{"formula": "FeTiSbO₆", "sg": "P4₂nm", "xc": "r2SCAN meta-GGA", "highest spin moment of any atom [Bohr magnetons]": 4.160}
{"formula": "KFeSe₂", "sg": "C2/c", "case": "(001) biaxial strain, ε∥ = +2%, ε⊥ = 0", "experiment": "unstrained KFeSe2 (C2/c): ordered moment = 3 μB (powder, for Fe, neutron diffraction)", "xc": "GGA-PBEsol", "highest spin moment of any atom [Bohr magnetons]": 2.670, "strain-induced change in total energy [meV atom⁻¹]": 2.654, "mean in-plane stress σ∥ (positive = tensile) [GPa]": 0.777}
{"formula": "MgFe₂₀Al₂B₆", "sg": "Fm-3m", "xc": "GGA-PBE", "highest spin moment of any atom [Bohr magnetons]": 2.160}
{"formula": "Fe₅Co₄Pd", "sg": "P4/mmm", "case": "(001) plane strained biaxially by +2%", "xc": "GGA-PBE", "highest spin moment of any atom [Bohr magnetons]": 2.907, "strain-induced change in total energy [meV atom⁻¹]": 4.560, "mean in-plane stress σ∥ (positive = tensile) [GPa]": 3.065}